{"compound": "(10-10) InAl2P2As surface", "space_group": "P63mc, No. 186", "system": "slab thickness = 6.9 Å", "method": "r2SCAN", "electron affinity [eV]": 3.84}
{"compound": "ZrSe2", "space_group": "P-6m2, No. 187", "system": "two-dimensional structure, 1L", "method": "r²SCAN+D3(BJ)", "electron affinity [eV]": 5.55, "observed": "ZrSe2 (P-3m1): electron affinity = 5.02 eV ((001) face, photoemission threshold minus known band gap)"}
{"compound": "(100) CdZn4S3Se2 surface", "space_group": "I-4m2, No. 119", "system": "slab thickness = 3.9 Å", "method": "PBEsol", "electron affinity [eV]": 3.43}
{"compound": "(100) Rh2O3(II)-type Ga2O3 surface", "system": "slab thickness = 3.7 Å", "method": "HSE06", "electron affinity [eV]": 4.05, "observed": "Ga2O3 (C2/m): electron affinity = 4 eV (single crystal, (100) face, photoemission spectroscopy)"}